First-principles data

α-cristobalite gallium phosphate, uniaxial strain ε = +0.8% along [010]
functional: PBEsol
lattice parameter a: 6.986 angstrom
length of lattice vector b: 7.086 angstrom
lattice parameter c: 6.949 angstrom
theoretical density: 3.180 g/cm3
average nearest-neighbor distance: 1.589 angstrom
minimum first-shell coordination distance d_min of P: 1.541 angstrom
measured: GaPO4 (C2221): a = 6.988, b = 6.962, c = 6.877 Å (powder, diffraction, on the paper's own axes); unstrained GaPO4 (orthorhombic (pseudotetragonal), C2221): density = 3.26 g/cm³ (metastable modification, X-ray density)

hexagonal Ba₂H₃NO₆ (P-62m, hexagonal), +1.2% equibiaxial strain in (0001)
functional: PBEsol
lattice parameter a: 6.974 angstrom
lattice parameter c: 3.730 angstrom
theoretical density: 4.098 g/cm3
average nearest-neighbor distance: 1.372 angstrom
minimum first-shell coordination distance d_min of Ba: 2.766 angstrom
maximum first-shell bond length around barium: 3.049 angstrom
measured: unstrained Ba2H3NO6 (P-62m): a = 6.907, c = 3.803 Å (single crystal, single-crystal X-ray diffraction)